manganese diselenide (Pa-3) by DFT-PBEsol -> net magnetic moment 0.34 μB per atom [observed: MnSe2 (P-3m1): saturation moment per atom 1.3 μB (monolayer, film, approximate, MBE-grown on GaSe-seeded GaAs)]
Fe3NiN (Pm-3m) by DFT-PBEsol -> net magnetic moment 1.51 μB per atom [observed: saturation moment per atom 1.43 μB (powder)]
CrMn2GaN (P4/mmm) by rSCAN (remark: doubtful) -> net magnetic moment 0.65 μB per atom
MgCuAl4O8 (F-43m), under uniaxial strain of +2% in the [001] direction, other dimensions fixed by DFT-PBEsol -> net magnetic moment 0.07 μB per atom
AgLiMn2O4 (Pmm2) by DFT-PBE -> net magnetic moment 0.98 μB per atom
LaTiAl2O6 (R32), pressurized to 7.5 GPa by DFT-PBEsol -> net magnetic moment 0.10 μB per atom
Fe3Sn (P63/mmc), using the Fe3Ge cell parameters by optB86b-vdW -> net magnetic moment 1.49 μB per atom [observed: Fe3Sn (P63/mmc): net moment 1.7 μB/atom (at 2 K, by SQUID magnetometry, on a single crystal)]
TiCoGe (P-62m), under biaxial strain of +1.5% in the (0001) plane by DFT-PBEsol -> net magnetic moment 0.06 μB per atom